Simulation summary

- CdIn3AsSe4 (space group P3m1): r2SCAN+rVV10 magnetic moment 0.00 μB/atom
- LaBi3Ge3Se9S3 (space group R3c): DFT-r2SCAN bulk modulus 33 GPa
- CsInSb4 (space group Pnma), temperature: 600, bands: hse06, carriers: electrons, doping: 19: perturbation theory (r2SCAN) electronic permittivity, as AMSET was given it 10.0
- PrW2Si2C (space group P4/mmm), (001) surface: DFT-r2SCAN surface energy 1.56 J/m2
- Cs7LiPb8 (space group Pa-3): r2SCAN+rVV10 formation energy -0.39 eV/atom
- Ag2In2Te3Se (space group C2): DFT-HSE06 calculated least direct gap 0.95 eV
- In4Ga3N7 (space group P31), temperature: 300, grain: 20: DFT-r2SCAN lattice thermal conductivity in its best direction at 300 K by the Boltzmann equation in r2SCAN 37.83 W/(m K), mean lattice thermal conductivity with one isotope of each element at 300 K by the Boltzmann equation in r2SCAN 37.83 W/(m K), share of the heat-carrying phonons' scattering that is by four-phonon collisions at 300 K by the Boltzmann equation in r2SCAN 3.0 %, free path beyond which half of the heat is carried at 300 K by the Boltzmann equation in r2SCAN 409.1 nm, lattice thermal conductivity along a at 300 K by the Boltzmann equation in r2SCAN 36.96 W/(m K), lattice thermal conductivity along b at 300 K by the Boltzmann equation in r2SCAN 36.96 W/(m K)
- PtInSe (space group P21/c): a learned potential, on a structure that the potential relaxed and DFT didn't volume by a learned potential, on a structure that it relaxed and DFT didn't 20.58 Å³ per atom, formation energy by a learned potential, on a structure that it relaxed and DFT didn't -0.468 eV per atom, energy above rivals by a learned potential, on a structure that it relaxed and DFT didn't 91 meV per atom
- Rb4Pd2PoSe2S (space group Pmm2), (011) surface: r2SCAN+rVV10 surface energy 0.36 J/m2
- Ga4Ge3O12 (space group C2/m): DFT-HSE06 magnetic moment 0.00 μB/atom
- Ba3Au2Al2O5 (space group I213), temperature: 300, mass of: Au, mass: 35.5: Boltzmann equation in r2SCAN, with Au's mass set to 35.5 share of the lattice thermal conductivity that is tunnelling between modes at 300 K by the Boltzmann equation in r2SCAN, with one element's mass changed 16.00 %, share of the heat-carrying phonons' scattering that is by four-phonon collisions at 300 K by the Boltzmann equation in r2SCAN, with one element's mass changed 5.0 %, free path beyond which half of the heat is carried at 300 K by the Boltzmann equation in r2SCAN, with one element's mass changed 29.6 nm, lattice thermal conductivity along a at 300 K by the Boltzmann equation in r2SCAN, with one element's mass changed 1.66 W/(m K), lattice thermal conductivity along b at 300 K by the Boltzmann equation in r2SCAN, with one element's mass changed 1.66 W/(m K), lattice thermal conductivity along c at 300 K by the Boltzmann equation in r2SCAN, with one element's mass changed 1.66 W/(m K)
- PdBi2 (space group P4/mmm): r2SCAN+rVV10 density 11.07 g/cm³, cohesive energy 3.30 eV/atom, states at Fermi level 0.576 per eV per atom [expt.: PdBi2 (α, C2/m): density 11.65 g/cm³ (X-ray density)]
- Ru2ZrSi (space group Fm-3m), temperature: 300: Boltzmann equation in r2SCAN mean lattice thermal conductivity in r2SCAN at 300 K 16.2 W/(m K), lattice thermal conductivity in its worst direction at 300 K by the Boltzmann equation in r2SCAN 16.15 W/(m K), ratio of the best direction's lattice thermal conductivity to the worst's at 300 K by the Boltzmann equation in r2SCAN 1.00, mean width of the phonons, as a share of their frequency, at 300 K by the Boltzmann equation in r2SCAN 0.59 %, share of the lattice thermal conductivity that is tunnelling between modes at 300 K by the Boltzmann equation in r2SCAN 1.19 %
- RhSiSe (space group P21/c): r2SCAN+rVV10 volume 17.0 Å³/atom
- LiAl3Si6 (space group Pmma): DFT-r2SCAN formation energy 0.02 eV/atom
- BaPd3Sb4 (space group Cmcm), (100) surface: DFT-r2SCAN work function 3.93 eV
- Ac3Os (space group C2/m): linear response in r2SCAN electron-phonon coupling λ in r2SCAN 0.54
- TaBi7H2 (space group P-3): DFT-r2SCAN formation energy 0.08 eV/atom
- LaCu2Ga8 (space group I4/mmm), (105) surface: DFT-r2SCAN surface energy 0.89 J/m2
- Nb2VO4 (space group Pnnm): r2SCAN+U, with PBEsol+U's ε∞ static dielectric constant 13.5
- Zn2Mn2GeO8 (space group C2/m): DFT-r2SCAN bulk modulus 160 GPa
- AgMg2AlTe4 (space group I-42m), carriers: holes: PBEsol, with HSE06's band energies acoustic phonons' share of the holes' resistance, to the nearest 5% 5 %, holes' density-of-states mass on HSE06's bands 0.79 mₑ
- ScTi3Mo3 (space group R-3): DFT-r2SCAN bulk modulus 148 GPa
- KAl3SnBiSb3 (space group P3m1), temperature: 300: DFT-r2SCAN lattice thermal conductivity in its best direction at 300 K by the Boltzmann equation in r2SCAN 6.84 W/(m K), mean lattice thermal conductivity with one isotope of each element at 300 K by the Boltzmann equation in r2SCAN 5.00 W/(m K), share of the heat-carrying phonons' scattering that is by four-phonon collisions at 300 K by the Boltzmann equation in r2SCAN 17.5 %, free path beyond which half of the heat is carried at 300 K by the Boltzmann equation in r2SCAN 41.2 nm, lattice thermal conductivity along a at 300 K by the Boltzmann equation in r2SCAN 6.84 W/(m K), lattice thermal conductivity along b at 300 K by the Boltzmann equation in r2SCAN 6.84 W/(m K)
- Zr3BeB5 (space group P-62m): DFT-r2SCAN volume 10.7 Å³/atom
- CoAl3O6 (space group R3), temperature: 300, mass of: Co, mass: 69.7: Boltzmann equation in the hybrid HSE06, with Co's mass set to 69.7 share of the lattice thermal conductivity that is tunnelling between modes at 300 K by the Boltzmann equation in HSE06, with one element's mass changed 0.76 %, share of the heat-carrying phonons' scattering that is by four-phonon collisions at 300 K by the Boltzmann equation in HSE06, with one element's mass changed 1.8 %, free path beyond which half of the heat is carried at 300 K by the Boltzmann equation in HSE06, with one element's mass changed 80.3 nm, lattice thermal conductivity along a at 300 K by the Boltzmann equation in HSE06, with one element's mass changed 33.54 W/(m K), lattice thermal conductivity along b at 300 K by the Boltzmann equation in HSE06, with one element's mass changed 33.54 W/(m K), lattice thermal conductivity along c at 300 K by the Boltzmann equation in HSE06, with one element's mass changed 36.07 W/(m K)
- ZrNbN (space group P4/nmm), spin-orbit: if heavy: anisotropic Eliashberg theory in r2SCAN superconducting temperature by anisotropic Eliashberg theory in r2SCAN, with any correction for spin-orbit coupling 4.1 K
- Y2Pt2O7 (space group Fd-3m): DFT-HSE06 calculated band gap 3.15 eV
- AlSnPO6 (space group P312): HSEsol calculated band gap 4.60 eV
- Ba2AgO4 (space group I4/mmm), spin-orbit: if heavy: DFT-r2SCAN logarithmic mean energy of the phonons that couple in r2SCAN, with any correction for spin-orbit coupling 41.8 meV, product of λ and the phonons' mean square energy in r2SCAN, with any correction for spin-orbit coupling 516 meV²
- GaAl2Bi2 (space group I-4): DFT-r2SCAN density 5.87 g/cm³, energy above competing phases 140 meV/atom, cohesive energy 2.79 eV/atom, states at Fermi level 0.48 per eV per atom
- bismuth triborate (space group P21): DFT-r2SCAN bulk modulus 155 GPa [expt.: BiB3O6 (C2): bulk modulus 38 GPa (high-pressure powder XRD)]